First-principles data

With DFT-HSE06, we obtain for CdHg2MgSe4 in Pmm2 a theoretical energy band gap of 1.07 eV.

With DFT-PBEsol, we obtain for B6NP5 in Pmm2 a CBM effective mass of 0.40 m₀.

With vdW-DF2, we obtain for F6FeNb in Fm-3m (ferromagnetic order) a density of electronic states g(E) within roughly 0.4 eV on either side of the Fermi level of 0.599 states/eV per atom, a spin polarization near EF of -96.39 % and a highest spin magnetic moment among all atomic sites of 3.582 μ_B.

Calculations on Ta2V2CrRh in Cm with mBEEF (remark: doubtful: it includes the strain energy of another functional's geometry) yield a relative energy E_rel (reference: Amm2 ordering) of 10.87 meV per atom.

With DFT-r2SCAN, we obtain for Mg3WO6 in R3 a Debye temperature from elastic constants of 600.0 K.

Calculations on AlPtRhRu in F-43m (with the lattice vectors of RuPtNiAl) with WC (remark: doubtful: the average over energy may be far from the value at the Fermi level itself, and can even change the other way) yield a density of electronic states g(E) within roughly 0.2 eV on either side of the Fermi level of 1.343 states/eV per atom.

With DFT-r2SCAN, we obtain for Ge4O5Sn in I4 (remark: doubtful) a hole effective mass mh* harmonically averaged over directions of 1.518 m₀.

Calculations on HfNb3Mo3Al in R3 with MACE-MPA-0 (machine-learned potential) yield a formation energy per atom of -0.07 eV per atom.

Calculations on Au2CoGaSc4 in R-3m with DFT-r2SCAN yield a density of electronic states g(E) within roughly 0.2 eV on either side of the Fermi level of 0.609 states/eV per atom.

With DFT-r2SCAN, we obtain for Ge5Si2 in R3m (at 4.5 GPa) a cell volume per atom of 20.9 Å3/atom.

Calculations on CoCsS2 in Immm (biaxial ε∥ = -2.25%, (100) plane) with DFT-r2SCAN yield an a-axis lattice constant of 5.431 angstrom, a lattice constant b of 7.018 angstrom, a c-axis lattice parameter of 11.86 angstrom, a ρ_calc of 3.761 g/cm³, a mean distance to the closest neighbouring atom of 2.524 angstrom and a minimum distance from Co to its nearest neighbors of 2.206 angstrom.

Calculations on C2H5N7O4 in P21/c (at 1 GPa) with HSE06+D3(BJ) (remark: doubtful: the cell isn't fully relaxed; without LO-TO splitting) yield a top zone-centre optical mode of 3465 1/cm.

With DFT-r2SCAN, we obtain for CaCo2Pb2 in I4/mmm a formation energy per atom of 0.19 eV per atom.

With DFT-PBEsol, we obtain for AuBiEu in P63/mmc a cell volume per atom of 26.6 Å3/atom.

With PBEsol+DMFT, we obtain for Hf6ZrTiN2 in P4/mmm (P4/mmm order with 67% unlike pairs) a largest paramagnetic-state d-shell local moment at long times of 0.399 μ_B, a largest instantaneous d-shell moment m_inst of 1.662 μ_B and a quasiparticle mass renormalization of 1.112.

With WC, we obtain for Cl5K2MoO in I4mm (under uniaxial strain of -3% in the [100] direction, other dimensions fixed) a theoretical energy band gap of 0.47 eV.

With RPA@r2SCAN, we obtain for Al in Fm-3m (at 5 GPa) an enthalpy relative to the bcc phase of -123.6 meV per atom.

Calculations on HgS in R3m with Stillinger-Weber (force field) yield an elastic constant C44 of 21.88 GPa, a Poisson's ratio (Voigt–Reuss–Hill average) of 0.342, a longitudinal sound velocity vl (polycrystalline) of 3.623 km/s, a transverse acoustic velocity vT in polycrystalline form of 1.775 km/s and a Debye temperature from elastic constants of 202.7 K. Experiment gives HgS (cinnabar, P3121) a longitudinal speed of sound of 2.4 km/s and a transverse speed of sound of 1.27 km/s. Experiment gives HgS (phase not stated) a Debye temperature of 152 K (calorimetric, extrapolated to 0 K).

Calculations on B3ReU in P63/mmc (+2.4% uniaxial strain parallel to [11-20]) with optB86b-vdW yield a cell volume per atom of 11.5 Å3/atom. Experiment gives unstrained B3ReU (P63/mmc) a volume of 11.40 Å³/atom (diffraction).

Calculations on Se3Sr4 in R-3m with DFT-r2SCAN yield a formation energy per atom of -2.00 eV per atom.

Calculations on Ag5Hf in P4/mmm with MACE-MPA-0 (machine-learned potential) yield an elastic constant C44 of 51.44 GPa, a Poisson's ratio (Voigt–Reuss–Hill average) of 0.385, a longitudinal sound velocity vl (polycrystalline) of 3.298 km/s, a transverse acoustic velocity vT in polycrystalline form of 1.426 km/s and a Debye temperature from elastic constants of 180.7 K.

With SevenNet-l3i5 (machine-learned potential), we obtain for Hg2MgTe6Zn3 in P3m1 (biaxial ε∥ = -1.2%, (10-10) plane) a cell volume per atom of 32.5 Å3/atom.

With SevenNet-l3i5 (machine-learned potential), we obtain for NbTi6Mo in P4/mmm a Voigt–Reuss–Hill shear modulus of 12.52 GPa, a Young's modulus (Voigt–Reuss–Hill average) of 36.46 GPa, an elastic constant C11 of 158.2 GPa, an elastic constant C12 of 136.4 GPa, an elastic constant C13 of 121.0 GPa and an elastic constant C33 of 163.5 GPa.

With MACE-MPA-0 (machine-learned potential), we obtain for Ir2RuTi in P4/mmm an elastic constant C44 of 169.8 GPa, a Poisson's ratio (Voigt–Reuss–Hill average) of 0.280, a longitudinal sound velocity vl (polycrystalline) of 5.615 km/s, a transverse acoustic velocity vT in polycrystalline form of 3.103 km/s and a Debye temperature from elastic constants of 421.9 K.